Measurements on HfC (Fm-3m) find a bulk modulus of 241 GPa (298 K). We ran DFT-PBE on rock-salt hafnium carbide and found that its bulk modulus is 241 GPa.

We ran DFT-PBEsol on rhombohedral ScGaPAs (space group R3m) (using the InGaPAs cell parameters) and found that its bulk modulus is 68 GPa.

When hexagonal Ta2VN3 (space group P-62m) is calculated with MACE-MPA-0 (machine-learned potential), the bulk modulus is 402 GPa.

We ran PET-OMAD-S (machine-learned potential) on B2 AlIr and found that its bulk modulus is 227 GPa.

When nickeline (nickel arsenide) (space group P63/mmc) (at a pressure of 4 GPa) is calculated with DFT-PBEsol, the bulk modulus is 173 GPa.

We ran PET-OMat-S (machine-learned potential) on TiRuPtSi2 (space group I-4m2) and found that its bulk modulus is 182 GPa.

We ran DFT (LDA) on cubic ScAu (space group Pm-3m) and found that its bulk modulus is 128 GPa.

When rhombohedral ZrGeC2 (space group R3m) is calculated with DFT-PBEsol, the bulk modulus is 151 GPa.

When cubic Li4HCl3 (space group Pm-3m) is calculated with PET-OMAD-S (machine-learned potential), the bulk modulus is 35 GPa.

Measurements on Rh0.5Pd0.5 (fcc solid solution, Fm-3m) find a bulk modulus of 223 GPa (300 K, synchrotron XRD in diamond anvil cell). When PdRh (space group P4/mmm) is calculated with PET-OMAD-S (machine-learned potential), the bulk modulus is 246 GPa.

When cubic Ru4TiAl3 (space group Im-3m) is calculated with DFT-PBEsol, the bulk modulus is 224 GPa.

We ran DFT-r2SCAN on tetragonal TiRhAl2 (space group P4/mmm) and found that its bulk modulus is 158 GPa.

We ran PET-OMAD-S (machine-learned potential) on cubic HfCu2In (space group Fm-3m) and found that its bulk modulus is 126 GPa.

In experiments on Zn (P63/mmc), the bulk modulus is 58 GPa. We ran DFT-PBEsol on hexagonal close-packed zinc and found that its bulk modulus is 85 GPa.

We ran PET-OMAD-S (machine-learned potential) on tetragonal Ga2InAs2Sb (space group I-4m2) and found that its bulk modulus is 54 GPa.

When CdCO3 (R-3c) is measured, the bulk modulus is 97 GPa. We ran PET-OMAD-S (machine-learned potential) on otavite (cadmium carbonate) (space group R-3c) and found that its bulk modulus is 100 GPa.

We ran DFT-PBEsol on orthorhombic ZrTi3O8 (space group C222) and found that its bulk modulus is 190 GPa.

When orthorhombic Rb6Te2Se (space group Immm) is calculated with DFT-PBEsol, the bulk modulus is 14 GPa.

When cubic Rb4ClF3 (space group Pm-3m) is calculated with PBEsol+D3, the bulk modulus is 26 GPa.

In the lab, AlP (F-43m) shows a bulk modulus of 95 GPa. When zinc-blende aluminum phosphide (space group F-43m) is calculated with PET-OMAD-S (machine-learned potential), the bulk modulus is 83 GPa.

In experiments on HfB2 (P6/mmm), the bulk modulus is 282 GPa (powder, radial X-ray diffraction under pressure). When AlB2-type hafnium diboride is calculated with DFT-PBEsol, the bulk modulus is 266 GPa.

We ran DFT-PBEsol on trigonal RhIrAgCu (space group P3m1) and found that its bulk modulus is 215 GPa.

When PtAl (space group Pnma) is calculated with DFT-PBEsol, the bulk modulus is 162 GPa.

When tetragonal Al2AsSb (space group P-4m2) is calculated with DFT-PBEsol, the bulk modulus is 62 GPa.

When unstrained AlN (wurtzite, P63mc) is measured, the bulk modulus is 208 GPa. We ran DFT-PBEsol on aluminum nitride (uniaxial [11-20] strain of +1.5%) and found that its bulk modulus is 196 GPa.

When rhombohedral ZrHfN2 (space group R-3m) is calculated with DFT-PBEsol, the bulk modulus is 279 GPa.

Experimentally, HgF2 (Fm-3m) has a bulk modulus of 94.4 GPa (powder, high-pressure X-ray diffraction). When fluorite-type mercuric fluoride is calculated with DFT-PBEsol, the bulk modulus is 102 GPa.

We ran PET-OMAD-S (machine-learned potential) on A15 V3Au (space group Pm-3n) and found that its bulk modulus is 195 GPa.

When gamma''-NbNi3 (space group I4/mmm) is calculated with DFT-PBEsol, the bulk modulus is 233 GPa.

As measured, TaP (I41md) has a bulk modulus of 225 GPa (synchrotron XRD in a diamond anvil cell). When hexagonal tantalum phosphide (space group P-6m2) is calculated with DFT-PBEsol, the bulk modulus is 216 GPa.

When trigonal Zr2NbCN2 (space group P3m1) is calculated with DFT-r2SCAN, the bulk modulus is 267 GPa.

We ran PET-OMAD-S (machine-learned potential) on Ta7W (space group Im-3m) and found that its bulk modulus is 187 GPa.